We ran DFT-PBEsol on monoclinic NbMoW4CN5 in Pm, No. 6 and found that its energy of formation is -0.5 eV/atom.
We ran DFT-HSE06 on a neutral P vacancy (site 1 of 4) in In5Ga3P4As4 in R3m (48-atom cell) (remark: doubtful) and found that its net spin moment of the cell is 1 μB.
We ran DFT (LDA) on tetragonal BaIrNiSi2 in I-4m2, No. 119 and found that its density of states within about 0.2 eV of the Fermi level is 0.555 states/eV per atom.
We ran DFT-PBEsol on the (0001) surface of Au2Bi3 in P63/mmc (20.0 Å film) and found that its density of states within about 0.2 eV of the Fermi level is 0.551 states/eV per atom.
When a Vac(Ga)^{0} center (site 2 of 2) in orthorhombic Ba2InGa3 in Fmmm, No. 69 (24 atoms per supercell) is calculated with DFT-HSE06, the density of states within about 0.4 eV of the Fermi level is 0.470 states/eV per atom.
When cubic TiMnRuSn in F-43m, No. 216 is calculated with DFT-PBEsol, the energy of formation is -0.4 eV/atom.
We ran DFT-HSE06 on a Pb(Ca) center in orthorhombic Ca2Ga2O5 in Ima2, No. 46 (sublattice concentration 1/8) and found that its substitution energy is 4.9 eV.
We ran DFT-PBEsol on a Mo(V) center in cubic V2W in Fd-3m, No. 227 (sublattice concentration 1/16) and found that its density of states within about 0.4 eV of the Fermi level is 0.773 states/eV per atom.
We ran DFT-r2SCAN on tetragonal MgZn2SnSe4 in I-42m, No. 121 and found that its highest zone-centre vibration of the computed cell is 293.3 cm⁻¹.
When an Ag(Cu) center in monoclinic Cu2Al2Se3Te in C2, No. 5 (doped with 12.5% silver) is calculated with evGW@r²SCAN, the calculated widest gap near the Fermi level is 1.776 eV and the calculated gap between filled and empty levels is 1.776 eV.
We ran DFT-HSE06 on monoclinic ScAl4N5 in Cm, No. 8 and found that its calculated widest gap near the Fermi level is 4.121 eV and its calculated gap between filled and empty levels is 4.121 eV. Measurements on Al0.8Sc0.2N (alloy, P63mc) find a band gap of 5.0 eV (film, absorption edge from spectroscopic ellipsometry).
When the tetragonal Y5Bi4Se(1 0 0) surface in I4/m, No. 87 (4.8 Å thin film) is calculated with DFT-HSE06, the calculated band gap is 0.0 eV.
We ran DFT-r2SCAN on a Vac(Se)^{0} center (next to 1 Mn and 2 Sn) in a sheet of MnSnSe4 (36 atoms per supercell) and found that its work function is 5.3 eV.
When the monoclinic InAl3AsSb3(0 1 0) surface in Cm, No. 8 (6.5 Å thin film) is calculated with DFT (LDA), the ionization energy is 5.1 eV.
We ran DFT-HSE06 on rhombohedral Al2AsSb in R-3m, No. 166 (remark: doubtful: it includes the strain energy of another functional's geometry) and found that its energy of formation is -0.1 eV/atom.
We ran DFT-PBEsol on a (0 0 1) slab of tetragonal tetratantalum hafnium pentacarbide (HfTa4C5) in I4/m, No. 87 (4.5 Å thin film) and found that its density of states within about 0.2 eV of the Fermi level is 0.359 states/eV per atom.
We ran vdW-DF-C09 on a Pb(Cd) center in monteponite (cadmium oxide) (sublattice concentration 1/16) and found that its density of states within about 0.4 eV of the Fermi level is 0.037 states/eV per atom.
When a neutral Cd vacancy (next to 6 Te) in Pb6Cd2SeTe7 in Pm (32-atom cell) is calculated with DFT-r2SCAN, the mean outward shift of the defect site's first shell of neighbours is 0.062 Å and the largest shift of a host atom is 0.133 Å.
We ran DFT-HSE06 on the rhombohedral Sc4Cu2ZnAl(11-20) surface in R-3m, No. 166 (11.6 Å thin film) and found that its calculated band gap is 0.0 eV.
When a Vac(Se)^{0} center in trigonal Zr3Se2Te4 in P-3m1, No. 164 (36 atoms per supercell) is calculated with r²SCAN+rVV10, the density of states within about 0.4 eV of the Fermi level is 0.331 states/eV per atom.
We ran DFT (LDA) on YNiAl3 in Pnma (remark: doubtful: it includes the strain energy of another functional's geometry) and found that its energy of formation is -0.6 eV/atom. Experiment gives it a formation enthalpy of -299 kJ/mol (high-temperature direct synthesis calorimetry).
We ran DFT-r2SCAN on a Va(V)^{0} center in tetragonal VFePt2 in P4/mmm, No. 123 (32-atom host supercell, chemical potentials taken from the elemental phases) (remark: doubtful) and found that its defect formation energy is 1.8 eV.
When a sheet of silicon diphosphide (SiP2) is calculated with HISS, the electron affinity is 3.9 eV.
When tetragonal CsNa2TaS4 in I-42m, No. 121 is calculated with TM, the mean electron mass is 1.04 m_e.
We ran DFT-HSE06 on rhombohedral In3AlSb4 in R3m, No. 160 (remark: doubtful: it includes the strain energy of another functional's geometry) and found that its energy of formation is -0.2 eV/atom.
We ran DFT-HSE06 on the orthorhombic BaSn2O3(0 0 1) surface in Imma, No. 74 (5.1 Å thin film) and found that its calculated band gap is 2.1 eV.
When trigonal YHfB4 in P-3m1, No. 164 is calculated with TM, the density of states within about 0.4 eV of the Fermi level is 0.225 states/eV per atom.
We ran GFN1-xTB (tight binding) on a Se(S) center (site 2 of 2) in monoclinic HfZr3S6 in C2/m, No. 12 (sublattice concentration 1/18) (remark: doubtful: the cells may differ in a second way, such as a distortion that only some of them made, so their differences needn't come from the stated change) and found that its density of states within about 0.4 eV of the Fermi level is 1.899 states/eV per atom.
We ran MS-PBEl on the (110) surface of TaNbCrRu in P4mm (4.4 Å film) (remark: doubtful: it includes the strain energy of another functional's geometry) and found that its surface energy is 2.7 J/m2.
When monoclinic Ni3Cu in C2/m, No. 12 is calculated with DFT-PBEsol, the density of states within about 0.2 eV of the Fermi level is 1.366 states/eV per atom, the mean Fermi velocity is 2.154 10⁵ m/s, the spin polarisation near the Fermi level is -70.79 % and the largest spin moment on one atom is 0.525 μB.
When the tetragonal TiVGe(0 0 1) surface in I4/mmm, No. 139 (13.8 Å thin film) is calculated with DFT-PBEsol, the surface energy is 1.9 J/m2.
We ran DFT-HSE06 on the (101) surface of Tl2SeBr6 in I4/m (17.7 Å film) and found that its surface energy is 0.0 J/m2.